Computed values

SG4 gives the (110) surface of Sc4Te4Se in C2/m (11.3 Å film) a mean density of states in a window of roughly ±0.2 eV centred on EF of 0.564 states/eV per atom.
r2SCAN predicts that the (11-20) facet of Cr4AlGeC2 in P-6m2 (5.7 Å thick film) has a total magnetic moment per atom of 0.93 μB per atom.
revTPSS gives Na_Si (site 2 of 2) in Pd2Si in P31m (1 of 9 replaced) (remark: doubtful: it includes the strain energy of another functional's geometry) a ΔE_sub of 2.55 eV.
HSE06 gives P substituting for O (site 3 of 4) in Ba2ZnO3 in C2/c (1 in 12) a calculated widest DOS gap near the Fermi level EF of 1.974 eV, a calculated gap between the highest occupied and lowest unoccupied levels of 1.125 eV, a total magnetization of the cell of 1 μ_B and a largest atomic spin magnetic moment of 0.343 μ_B.
PBEsol gives the (110) facet of MgZrCo2 in Fm-3m (8.6 Å thick film) a surface energy σ of 1.99 J m⁻².
HSE06 predicts that Se_Sb^{×} (3-fold site) in KSb2Se4 in P-1 (28-site supercell) has a calculated widest DOS gap near the Fermi level EF of 0.618 eV and a calculated gap between the highest occupied and lowest unoccupied levels of 0.000 eV.
MACE-MPA-0 (machine-learned potential) predicts that Ti2V4W3 in P-3m1 has a bulk modulus K of 202 GPa.
DD-PBE0 gives Se substituting for S (site 5 of 6) in Cd2ZnS3 in Cm (1 in 18) a calculated widest DOS gap near the Fermi level EF of 2.628 eV and a calculated gap between the highest occupied and lowest unoccupied levels of 2.628 eV.
PBEsol gives FeCo3B4 in Cmc21 a formation enthalpy of -0.46 eV atom⁻¹.
HSE06 gives the (100) facet of Ga5P4Sb in I-4 (17.6 Å thick film) an EA of 3.29 eV.
In experiments on ZnIn2S4 (P63mc), the band gap is 2.29 eV (hexagonal layered, powder, UV-Vis diffuse reflectance). HSE06@PBE predicts that hexagonal ZnIn2S4 in P63mc has a calculated widest DOS gap near the Fermi level EF of 1.249 eV and a calculated gap between the highest occupied and lowest unoccupied levels of 1.249 eV.
BEEF-vdW predicts that the (010) facet of Co6Al5Ge in Cmmm (12.0 Å thick film) has a calculated bandgap of 0.00 eV.